(100) BiSbSe3 surface (space group Pnma), 5.8 Å thick film / PW91 / theoretical Eg: 0.9 eV
Ba2SrTi3O9 (space group P3m1) / DFT (LDA) / theoretical Eg: 2.3 eV
Li2H2SeO5 (space group P21) / PBE+D3 / theoretical Eg: 3.8 eV
(100) Ga2SeS surface (space group Pmn21), 5.6 Å thick film / HSE06@PBE / theoretical Eg: 1.0 eV
(001) YN surface (space group Fm-3m), 9.6 Å thick film / DFT-PBE / theoretical Eg: 0.2 eV; vs measured: bulk YN (Fm-3m): band gap = 1.5 eV
MgPbO2 (space group P4mm), isolated sheet, 2-layer / DFT-r2SCAN / theoretical Eg: 2.0 eV
zinc-blende AlP / HSE06+D3(BJ) / theoretical Eg: 2.3 eV; vs measured: band gap = 2.5 eV (4 K, excitonic edge of the indirect gap)
Sb2SeTe2 (space group R3m), sheet, 3 layers / DFT (LDA) / theoretical Eg: 0.2 eV; vs measured: bulk Sb2SeTe2 (R-3m): band gap = 0.34 eV (296 K, optical transmission)
(110) GeS2-II surface, 13.8 Å thick film / HSE06@PBE / theoretical Eg: 3.1 eV; vs measured: bulk GeS2 (amorphous, glass): optical gap = 3.2 eV (approximate)
SrCa2MgPb2 (space group Pmn21) / DFT-PBEsol / theoretical Eg: 0.0 eV
Os2Ru2GeSn3 (space group P1) / SCAN (remark: doubtful: the gap is so narrow that the bands may be crossed or inverted) / theoretical Eg: 0.1 eV
(11-20) wurtzite ZnTe surface, 10.9 Å thick film / DFT-PBEsol / theoretical Eg: 1.8 eV; vs measured: ZnTe (P63mc): optical gap = 3.13 eV (nanostructure, 1.5 nm, (11-20) face, UV-Vis absorption)